DFT results

## Zr2SiGe (Pmmm)
PBE results
volume: 18.9 Å³/atom

## quartz (O2Si) (P3_221)
SevenNet-l3i5 (machine-learned potential) results
volume: 13.4 Å³/atom
experiment: volume 12.55 Å³/atom (diffraction)

## Ge3Si (Cm)
GFN1-xTB (tight binding) results
volume: 23.7 Å³/atom

## ordered Zn0.375Hg0.125Cd0.5Te (C2)
PBEsol results
volume: 31.8 Å³/atom

## B6P5N (P31m)
GFN1-xTB (tight binding) results
volume: 10.8 Å³/atom

## TaRu2Al (P4/mmm)
PET-MAD-S 1.6 (machine-learned potential) results
volume: 14.6 Å³/atom

## Cd2O4Sn (Pbam)
PBEsol results
volume: 12.7 Å³/atom
experiment: volume 12.51 Å³/atom (diffraction)

## Sb4SeTe5 (P-1)
PET-OMAD-S+D3(BJ) (machine-learned potential) results
volume: 28.8 Å³/atom

## AsCdGeP (R3m)
SevenNet-l3i5 (machine-learned potential) results
volume: 25.7 Å³/atom

## ordered Sc0.4In0.4Al0.1Ga0.1N (Pm)
PBEsol results
volume: 11.3 Å³/atom

## BiFeO6RuTi (R3)
PBEsol results
volume: 11.4 Å³/atom

## HfZrTi2Si4 (Pm)
PBEsol results
volume: 15.8 Å³/atom

## ordered NiSe0.5S0.5 (P-6m2)
SevenNet-0 (machine-learned potential) results
volume: 14.1 Å³/atom

## W2MoGeSi5 (Cm)
PET-MAD-S 1.6 (machine-learned potential) results
volume: 13.6 Å³/atom

## zircon-type HfO4Si
MACE-MPA-0 (machine-learned potential) results
volume: 11.0 Å³/atom
experiment: volume 10.73 Å³/atom (diffraction)

## ordered Cd0.5Zn0.5Te (R3m)
PBEsol results
volume: 31.0 Å³/atom

## W3MoS4TeSe3 (Pm)
rev-vdW-DF2 results
volume: 19.8 Å³/atom

## Se2Sn (Fd-3m)
PBE results
volume: 28.2 Å³/atom
experiment: Se2Sn (P-3m1): volume 25.73 Å³/atom (diffraction)

## ordered K0.75Li0.25 (Fm-3m)
PBEsol results
volume: 55.1 Å³/atom

## ordered Mg0.5Zn1.5SnS1.5Se1.5 (P31m)
PET-OMat-S (machine-learned potential) results
volume: 26.2 Å³/atom

## YInGa2Al2N6 (Cm)
PBEsol results
volume: 12.7 Å³/atom

## FeB-type NiY
PBEsol results
volume: 19.4 Å³/atom
experiment: volume 20.34 Å³/atom (diffraction)

## HfNb3O8 (Pmmm)
PET-OMat-S (machine-learned potential) results
volume: 12.5 Å³/atom

## AlCNbTi (P-6m2)
MACE-MPA-0 (machine-learned potential) results
volume: 14.4 Å³/atom